## Y5Zr3N8 in R-3m, no. 166
DFT (r2SCAN) results
density: 6.39 g/cm^3
energy above the lowest-energy combination of other phases: 4 meV per atom
cohesion energy: 6.72 eV atom⁻¹
Fermi-level density of states: 0.21 per eV per atom

## Ge
hybrid DFT (HSE06) results
volume per atom: 22.9 Å³ per atom
experimental value: volume = 22.64 Å³/atom (298 K, diffraction)

## AlVO4 in C2/m, no. 12
r²SCAN+U results
net magnetization: 0.00 Bohr magnetons per atom

## AcPtAl in Pnma, no. 62
DFT (r2SCAN) results
volume per atom: 24.2 Å³ per atom

## half-Heusler ZrNiSn in F-43m
hybrid DFT (HSE06) results
computed min. direct gap: 1.23 eV
computed Eg (with SOC): 0.58 eV
experimental value: smallest direct gap = 1.0 eV (half-Heusler, single crystal, optical reflectivity with Kramers-Kronig analysis), band gap = 0.45 eV (half-Heusler, single crystal, optical reflectivity with Kramers-Kronig analysis)

## RbNaPdSb2 in Cmcm
r²SCAN+rVV10 results
volume per atom: 30.2 Å³ per atom

## Sr2AuSb(321) slab in Fm-3m, no. 225
r²SCAN+rVV10 results
E_surf: 0.74 J/m2

## Pb2Mn3O8 in C2/m, no. 12
r²SCAN+rVV10 results
volume per atom: 12.8 Å³ per atom